DFT results

crystal  symmetry  case  observed  method  remark  result
Mo3WSe2Te6  #156  (0001) biaxial strain, ε_∥ = +4.5%, ε_⊥ = 0  -  rev-vdW-DF2  -  strain energy 46.62 meV per atom; direction-averaged in-plane stress σ_ip (positive for tension) 6.396 GPa
GaSe  -  nanosheet, biaxial in-plane strain ε = -1%  -  HSE06@PBE  -  computed band-gap energy 3.20 eV
cubic SrTiO3  Pm-3m  -  band gap 3.2 eV (powder, photoelectrochemical photocurrent spectrum)  hybrid DFT (HSE06)  -  computed band-gap energy 3.35 eV
InSc2N3  #164  -  -  vdW-DF-cx  doubtful: it includes the strain energy of another functional's geometry  energy relative to the C2/m ordering with 44% unlike pairs -5.533 meV per atom
Ba2PbSnO6  P4/mmm  -  -  DFT (r2SCAN)  -  E_form -2.21 eV/atom
MoSSe  #187  -0.5% [0001] uniaxial strain  -  SevenNet-l3i5+D3(BJ) (machine-learned potential)  -  softest optical mode frequency at q = 0 (negative if unstable) 17.86 cm^-1
NiCo5Pd2  P3m1  -1.5% biaxial strain in the (0001) plane  -  DFT (LDA)  -  atomic volume 11.0 Å^3/atom
VAgK2Te4  #70  -  -  DFT (PBE)  -  computed band-gap energy 0.62 eV